First-principles data

* HgTe in F-43m: DFT (PBE) Voigt–Reuss–Hill shear modulus 13.06 GPa, modulus of elasticity (Hill average) 34.81 GPa, stiffness matrix element C11 44.40 GPa, stiffness matrix element C12 29.61 GPa, stiffness matrix element C44 19.12 GPa, Poisson's ratio (Voigt–Reuss–Hill average) 0.332 [expt.: shear modulus 14.7 GPa, Young's modulus 39.4 GPa (290 K, Hill average from single-crystal stiffnesses), C11 54.8 GPa (zincblende, 290 K), C12 36.76 GPa (single crystal, 290 K, ultrasonic), C44 20.4 GPa (single crystal, 290 K), Poisson's ratio 0.344 (isotropic average of measured elastic constants)]
* MgAl7 in R-3m: PET-MAD-S 1.6 (machine-learned potential) Voigt–Reuss–Hill shear modulus 37.28 GPa, modulus of elasticity (Hill average) 96.28 GPa, stiffness matrix element C11 127.4 GPa, stiffness matrix element C12 53.46 GPa, stiffness matrix element C13 48.95 GPa, stiffness matrix element C33 134.1 GPa
* In3Na5O4 in C2/m: SevenNet-0 (machine-learned potential) Voigt–Reuss–Hill shear modulus 11.13 GPa, modulus of elasticity (Hill average) 30.64 GPa, Poisson's ratio (Voigt–Reuss–Hill average) 0.376, polycrystalline P-wave velocity 3.793 km/s, polycrystalline transverse sound velocity 1.691 km/s, Debye temperature ΘD from the average sound velocity 214.4 K
* trigonal ordered In0.25Ga0.75Te0.25Se0.75 in No. 156: PBE+D3(BJ) Voigt–Reuss–Hill shear modulus 17.45 GPa, modulus of elasticity (Hill average) 43.43 GPa, stiffness matrix element C11 76.60 GPa, stiffness matrix element C12 21.24 GPa, stiffness matrix element C13 11.78 GPa
* orthorhombic MnCoPd2 in No. 47: MACE-MPA-0 (machine-learned potential) Voigt–Reuss–Hill shear modulus 70.48 GPa, modulus of elasticity (Hill average) 183.7 GPa, max. Γ phonon freq. (computed cell) 236.9 cm⁻¹
* hexagonal ordered In0.5Ga0.5Te in No. 186: PBE+D3(BJ) Voigt–Reuss–Hill shear modulus 14.83 GPa, modulus of elasticity (Hill average) 37.00 GPa, stiffness matrix element C11 59.34 GPa, stiffness matrix element C12 17.34 GPa, stiffness matrix element C13 10.18 GPa, stiffness matrix element C33 35.10 GPa
* tetragonal Sr2HfNbO6 in No. 123: SevenNet-0 (machine-learned potential) Voigt–Reuss–Hill shear modulus 71.95 GPa, modulus of elasticity (Hill average) 187.8 GPa, stiffness matrix element C11 303.4 GPa, stiffness matrix element C12 85.71 GPa, stiffness matrix element C13 91.09 GPa, stiffness matrix element C33 305.0 GPa
* rhombohedral ScBiSe2Te in No. 160: PET-OMat-S+D3(BJ) (machine-learned potential) Voigt–Reuss–Hill shear modulus 22.97 GPa, modulus of elasticity (Hill average) 58.38 GPa, stiffness matrix element C11 79.28 GPa, stiffness matrix element C12 22.37 GPa, stiffness matrix element C13 26.62 GPa, stiffness matrix element C33 72.11 GPa